Simulation summary

When SrPdTl2 (Cmcm) is measured, the volume is 25.20 Å³/atom (273 K, diffraction). With DFT-r2SCAN, we obtain for the Sr-Pd-Tl compound SrPdTl2 (Cmcm) a mean atomic volume of 26 A^3/atom.
Calculations on TaMn2 (P63/mmc) (no spin) with DFT-r2SCAN yield a shear elastic modulus of 76 GPa and a Young modulus of 209 GPa.
Calculations on Be2CrF6 (beryllium chromium fluoride) (I4/m) with r2SCAN+U yield a highest magnetic moment on any atom of 2.92 μB, a saturation magnetization of 0.00 T and an energy of the lowest non-ferromagnetic order relative to the ferromagnetic state of -144 meV per magnetic atom.
With DFT-r2SCAN, we obtain for Li6BN3 (R-3m) a net spin moment of 0.0 Bohr magnetons per atom.
Experiment gives GaTaO4 (P2/c) a band gap of 4.61 eV (powder, diffuse reflectance). With DFT-HSE06, we obtain for GaTaO4 (gallium tantalum oxide) (Pnc2) a computed energy band gap of 5.1 eV.
Calculations on Ag7Ni2Cl11 (silver nickel chloride) (C2/m) with r2SCAN+U yield a formation enthalpy of -0.7 eV atom⁻¹.
As measured, Pa (I4/mmm) has a volume of 24.94 Å³/atom (diffraction). Calculations on Pa (Fm-3m) with DFT-r2SCAN yield a mean atomic volume of 25 A^3/atom.
With DFT-r2SCAN, we obtain for CsCdSbS3 (Ama2) a mean atomic volume of 31 A^3/atom.
With r2SCAN+rVV10, we obtain for KZn2As2 (I4/mmm) a density of 4.69 g/cm^3, a formation energy with respect to competing phases of 29 meV/atom, a cohesion energy of 2.50 eV atom⁻¹ and an electronic DOS g(E_F) of 0.28 per eV per atom.
Calculations on Be(BF4)2 (I-42d) with DFT-r2SCAN yield a net spin moment of 0.0 Bohr magnetons per atom.
Calculations on ErRhSn (P-62m) with DFT-PBE yield a shear elastic modulus of 41.8 GPa and a Young modulus of 111 GPa.
Calculations on ordered Ge0.125Si0.875 (I-42m) with DFT-PBE yield a net spin moment of 0.0 Bohr magnetons per atom.
Calculations on Li3CaAsTe (Pmc2_1) with DFT-HSE06 yield a computed energy band gap of 2.3 eV.
When Cs3Bi2Cl9 (Pnma) is measured, the density is 3.848 g/cm³ (298 K). With r2SCAN+rVV10, we obtain for Cs3Bi2Cl9 (cesium bismuth chloride) (P-3m1) a density of 4.08 g/cm^3 and a cohesion energy of 3.17 eV atom⁻¹.
In the lab, Mn5O8 (C2/m) shows a volume of 10.42 Å³/atom (diffraction). With DFT-r2SCAN, we obtain for Mn5O8 (manganese oxide) (C2/m) a mean atomic volume of 10 A^3/atom.
With r2SCAN+rVV10, we obtain for ordered CsI0.8Br0.2 (Immm) a formation enthalpy of -1.8 eV atom⁻¹.
Calculations on TlZnVO4 (P63) with DFT-r2SCAN yield a mean atomic volume of 17 A^3/atom.
Calculations on CoFeCl5 (C2/m) with r2SCAN+U yield a highest magnetic moment on any atom of 4.05 μB, a saturation magnetization of 0.00 T and an energy of the lowest non-ferromagnetic order relative to the ferromagnetic state of -1 meV per magnetic atom.
With DFT-HSE06, we obtain for LiCrPO4 (Pnma) a highest magnetic moment on any atom of 3.14 μB, a saturation magnetization of 0.00 T and an energy of the lowest non-ferromagnetic order relative to the ferromagnetic state of -7 meV per magnetic atom.
With DFT-r2SCAN, we obtain for KVO2 (potassium vanadium oxide) (I-42d) a highest magnetic moment on any atom of 1.46 μB, a saturation magnetization of 0.38 T, an absolute DOS spin polarization at E_F of 100 % and an energy of the lowest non-ferromagnetic order relative to the ferromagnetic state of 15.8 meV per magnetic atom.
With a learned potential, on a structure that the potential relaxed and DFT didn't, we obtain for Na2Ge3As2O12 (R-3) a V_MLIP (MLIP-relaxed geometry, not DFT-relaxed) of 9.97 A^3/atom, a formation energy from a machine-learning potential on its own relaxed structure without DFT relaxation of -1.801 eV atom⁻¹ and a ML-potential decomposition energy (negative if stable, structure relaxed by the potential and not by DFT) of 77 meV/atom.
Calculations on BaPa2O6 (barium protactinium oxide) (P-3m1) with an optimally tuned hybrid with spin-orbit coupling yield a computed energy band gap of 5.2 eV.
With DFT-r2SCAN, we obtain for ScRhSi (scandium rhodium silicide) (P-62m) a net spin moment of 0.0 Bohr magnetons per atom.
Calculations on K3ZnPH2 (R3m) with DD-r2SCANH with spin-orbit coupling yield a computed energy band gap of 2.7 eV.